Calculations on VNb3N4 (space group R-3m, rhombohedral) (under 15 GPa pressure) with DFT (r2SCAN) yield a DOS within ~0.2 eV of EF of 0.531 states/eV per atom. With DFT-PBE, we obtain for LaYAl2O6 (space group P4/mmm) (-0.8% uniaxial strain along [001]) a calculated smallest direct gap of 3.330 eV. In the lab, unstrained Nb3Rh (Pm-3n) shows a volume of 16.73 Å³/atom (diffraction). Calculations on Cr3Si-type Nb3Rh (uniaxially strained by +3% along [110]) with PET-OMAD-S (machine-learned potential) yield a mean atomic volume of 16.8 A^3/atom. Calculations on rhodochrosite (MnCO3) ([0001], [11-20] shear strain component = +3%) with DFT (LDA) (remark: not the ground state) yield a magnetic moment per atom of 1.00 μ_B/atom. With PET-MAD-S 1.6 (machine-learned potential), we obtain for Cd2HgSeTe2 (space group P3m1, trigonal) a mean atomic volume of 33.3 A^3/atom. With DFT (LDA), we obtain for Al4NSb3 (space group Cmmm, orthorhombic) (remark: doubtful: it relaxed to a cell whose proportions differ from the given one's by over 8%) a DOS within ~0.2 eV of EF of 0.412 states/eV per atom. Calculations on BiGaS3 (space group R3c) with DFT (r2SCAN) (remark: doubtful) yield an average electronic part of the relative permittivity of 11.14 and a zero-frequency electronic refractive index (directional average) of 3.337. With DFT-PBEsol, we obtain for Cu2FeSiTe4 (space group Fmm2, orthorhombic) (-1.6% (001) biaxial strain) a magnetic moment per atom of 0.00 μ_B/atom. With DFT (LDA), we obtain for Ge2Al2O5 (space group P-3m1) (on the lattice of Ge2Ga2O5) a calculated electronic band gap of 0.32 eV. Calculations on YSc2InN4 (space group I4/mmm, tetragonal) (uniaxially strained by -2.4% along [110]) with DFT (LDA) (remark: doubtful) yield a harmonic mean of the directional hole effective masses of 0.431 m₀. Calculations on CrFeSTe (space group P3m1, trigonal) with DFT-PBEsol yield a mean atomic volume of 16.2 A^3/atom. With PET-OMat-S (machine-learned potential), we obtain for ordered W0.5Mo0.5N (space group Pmma, orthorhombic) (remark: without LO-TO splitting) a highest-frequency Γ mode without LO–TO splitting of 603 1/cm.